First-principles data

| Compound | Symmetry | Method | Result | experiment |
|---|---|---|---|---|
| Ru$_{3}$ScY$_{2}$ | Cmmm | r2SCAN meta-GGA | absorptive part of the interband relative permittivity at 0.5 eV 35; absorptive part of the interband relative permittivity at 0.75 eV 13; absorptive part of the interband relative permittivity at 1 eV 6.3; absorptive part of the interband relative permittivity at 1.25 eV 7.3; absorptive part of the interband relative permittivity at 1.5 eV 8.0; absorptive part of the interband relative permittivity at 2 eV 11 | - |
| ZnPt$_{4}$Pd | P$\bar{1}$ | r2SCAN meta-GGA | ΔE$_{f}$ -0.22 eV per atom | - |
| Rh$_{4}$Ni$_{5}$Co | C2/m | r2SCAN meta-GGA | calculated energy gap 0.00 eV | - |
| Ba$_{2}$GeSe$_{2}$S$_{2}$ | P2$_{1}$/m | r²SCAN+rVV10 | electron mass 14° off the c-axis 0.44 m0; b-axis electron effective mass 0.51 m0; effective mass of electrons at an angle of 14° to the normal of the (100) plane 2.2 m0 | - |
| HgSe | Pmmn | r²SCAN+rVV10 | V/N 27.9 Å3/atom | HgSe (F-43m): volume = 28.07 Å³/atom (diffraction) |
| Pd$_{2}$Co$_{3}$CuSe$_{8}$ | R3m | r2SCAN meta-GGA | g(E$_{F}$) 0.49 per eV per atom | - |
| MnV$_{3}$Ta$_{2}$ | P6$_{3}$/mmc | r2SCAN meta-GGA | EFG V$_{zz}$ (Ta) -3.75 ×10²¹ V/m²; tantalum electric field gradient (EFG) asymmetry parameter 0.00; magnitude of e²qQ/h at the Ta site 288 MHz; highest zero-field quadrupole resonance frequency of the Ta nuclei 61.7 MHz; EFG V$_{zz}$ (V) -0.56 ×10²¹ V/m²; vanadium electric field gradient (EFG) asymmetry parameter 0.19 | - |
| C$_{20}$H$_{28}$Cd$_{3}$N$_{2}$O$_{20}$ | P$\bar{1}$ | r²SCAN+rVV10 | electron effective mass m$_{e}$* at 4° to [1$\bar{1}$0] 3.0 m0; electron effective mass m$_{e}$* at 5° to [110] 7.4 m0 | - |